Calculated properties

hexagonal Mn₅Ni (space group P6̄2m, hexagonal); r2SCAN; V/N: 10.3 Å³ per atom
rhombohedral Ga₂Al₃As₄Bi (space group R3m, rhombohedral); GFN1-xTB (tight binding); V/N: 25.5 Å³ per atom
hexagonal rhodium monoboride (RhB) (space group P6₃/mmc, hexagonal); LDA; V/N: 9.8 Å³ per atom
monoclinic Y₂Ag₂TeSSe₂ (space group Cm, monoclinic); MACE-MPA-0 (machine-learned potential); V/N: 25.5 Å³ per atom
cubic MoPt₂ (space group Fd3̄m, cubic); MS2; V/N: 15.7 Å³ per atom; vs observed: MoPt2 (Immm): volume = 15.06 Å³/atom (diffraction)
orthorhombic SrSn (space group Cmcm, orthorhombic); MACE-MPA-0 (machine-learned potential); V/N: 35.0 Å³ per atom; vs observed: volume = 34.25 Å³/atom (diffraction)
trigonal Ga₃PAs₂ (space group P3m1, trigonal); GAM; V/N: 23.4 Å³ per atom
zincblende mercury telluride; PET-OMat-S (machine-learned potential); V/N: 37.1 Å³ per atom; vs observed: volume = 34.01 Å³/atom (diffraction)